Computed values

wurtzite GaAs (P63mc), +1.5% biaxial strain in the (11-20) plane by bond-order (force field) => E_strained − E_unstrained 4.591 meV atom⁻¹, average in-plane stress (tensile positive) 2.127 GPa
ordered MgAs0.5P3.5 (P1, #1), -3% uniaxial deformation along [001], cell otherwise fixed by PET-OMAD-S (machine-learned potential) => E_strained − E_unstrained 7.328 meV atom⁻¹, uniaxial tensile stress (negative in compression) -3.988 GPa
Zr4Fe7Ge6 (Im-3m), +1.5% biaxial strain in the (001) plane by DFT (PBEsol) (remark: doubtful) => average volume per atom 14.4 Å^3/atom
InSnSb (F-43m, #216) by DFT (PBEsol) => N(E) within ~0.2 eV of EF 0.683 states/eV per atom, mean Fermi speed 8.954 10⁵ m/s
C34H28N4 (C2/m, #12) by MACE-MPA-0+D3(BJ) (machine-learned potential) (remark: without LO-TO splitting) => top zone-centre optical mode 3119 cm^-1
ordered TlAlSe1.5S0.5 (Pm, #6) by DFT (r2SCAN) => directionally averaged hole effective mass (harmonic mean) 1.032 mₑ, median optical transition energy E_med 5.527 eV
Ag2CuAu2 (I4mm, #107) by vdW-DF3-opt1 => average volume per atom 15.9 Å^3/atom
hexagonal diamond Si (P63/mmc), -3.6% biaxial strain in the (11-20) plane, other dimensions held by hybrid DFT (HSE06) => calculated energy band gap 0.28 eV; vs experimental value: unstrained Si (4-layer polytype, P63/mmc): band gap 1.2 eV (optical transmission)
Cr3WTi2C6 (C2/m, #12), uniaxial strain ∥ [010]: -3% by DFT (r2SCAN) => calculated energy band gap 0.00 eV
RhFe (I41/amd) by DFT (r2SCAN) => net magnetic moment μ 1.98 μ_B/atom; vs experimental value: RhFe (CsCl-type, Pm-3m): saturation moment per atom 1.85 μB (polycrystal, 52.0 at.% Rh; high-temperature ferromagnetic phase, extrapolated to 0 K, magnetization)
Ba2GaVO6 (Fm-3m) by DFT (PBEsol) (remark: doubtful) => directionally averaged hole effective mass (harmonic mean) 1.330 mₑ
LaPt3B (P4mm, #99) by PET-OMat-S (machine-learned potential) (remark: without LO-TO splitting) => top zone-centre optical mode 544 cm^-1
TlInF6 (R-3, #148) by DFT (r2SCAN) => ΔHf -2.39 eV/atom
CrRu6Sn (P4/mmm, #123) by DFT (r2SCAN) => average volume per atom 14.1 Å^3/atom
Y3TaO7 (Cmcm), -2% biaxial strain in the (010) plane by PET-OMat-S (machine-learned potential) => average volume per atom 13.1 Å^3/atom; vs experimental value: unstrained Y3TaO7 (C2221): volume 13.17 Å³/atom (diffraction)
CaAgTeF (P4/nmm) by DFT (PBEsol) (remark: without LO-TO splitting) => top zone-centre optical mode 266 cm^-1